{"compound": "wurtzite ZnSe (10-10) surface", "space_group": "P6₃mc, no. 186", "system": "film 10.3 angstroms in thickness", "method": "HSE06@PBE", "theoretical band gap [eV]": 2.77, "experiment": "bulk ZnSe (wurtzite, P63mc): band gap 2.8 eV (300 K, direct)"}
{"compound": "Zn2SeTe", "space_group": "P3m1", "system": "(11-20) surface, 8.4 Å film", "method": "r2SCAN meta-GGA", "theoretical band gap [eV]": 2.41, "experiment": "bulk ZnSe0.5Te0.5 (alloy, F-43m): band gap 2.3 eV"}
{"compound": "VSiC2", "space_group": "P3m1", "method": "r2SCAN meta-GGA", "theoretical band gap [eV]": 0.00}
{"compound": "W₃Ge₂Si₄ (100) surface", "space_group": "C2/m, no. 12", "system": "film 6.0 angstroms in thickness", "method": "RPBE", "theoretical band gap [eV]": 0.00}
{"compound": "Ga₄AlP₃Sb₂", "space_group": "Cm, no. 8", "method": "revPBE+D3(BJ)", "theoretical band gap [eV]": 0.59}
{"compound": "SnSiO₄ (010) surface", "space_group": "Cmmm, no. 65", "system": "film 6.5 angstroms in thickness", "method": "r2SCAN meta-GGA", "theoretical band gap [eV]": 2.37}
{"compound": "Al₃P₂As", "system": "(100)-oriented film, slab thickness ca. 8 Å, Miller indices {110} referred to the underlying cubic lattice", "method": "HSE06 hybrid DFT", "theoretical band gap [eV]": 2.04}
{"compound": "N-phase NaNbO₃", "method": "DFT (PBE)", "theoretical band gap [eV]": 2.73, "experiment": "NaNbO3 (perovskite, Pbcm): band gap 3.3 eV"}
{"compound": "MgZnO₂", "space_group": "Pmc2₁, no. 26", "method": "DFT (PBE)", "theoretical band gap [eV]": 2.03, "experiment": "Mg0.5Zn0.5O (alloy): band gap 4.5 eV (film)"}
{"compound": "KCl", "method": "DFT (PBEsol)", "theoretical band gap [eV]": 4.90, "experiment": "band gap 8.4 eV (rocksalt)"}
{"compound": "GaAl₃N₄ (11-20) surface", "space_group": "P3m1, no. 156", "system": "film 4.7 angstroms in thickness", "method": "PBE+D4", "theoretical band gap [eV]": 1.87, "experiment": "Al0.75Ga0.25N (alloy, wurtzite, P63mc): band gap 5.25 eV (film, 300 K, deep-UV photoluminescence)"}
{"compound": "CdI2-type MgBr₂", "system": "2D sheet, 2-layer", "method": "PBE+D3(BJ)", "theoretical band gap [eV]": 4.70, "experiment": "bulk MgBr2 (P-3m1): band gap 8.2 eV"}
{"compound": "WMoO₆", "space_group": "Pmn2₁, no. 31", "system": "2D sheet, 2-layer", "method": "HSE06@PBE", "theoretical band gap [eV]": 2.81}
{"compound": "Fe₄Co (001) surface", "space_group": "C2/c, no. 15", "system": "film 6.6 angstroms in thickness", "method": "revPBE", "remark": "doubtful", "theoretical band gap [eV]": 0.00}
{"compound": "Zn2SnGeO6", "space_group": "R3", "method": "DFT (PBEsol)", "theoretical band gap [eV]": 1.52}
{"compound": "PtCu2", "space_group": "C2/m", "system": "(100) surface, 15.8 Å film", "method": "DFT (PBE)", "theoretical band gap [eV]": 0.00}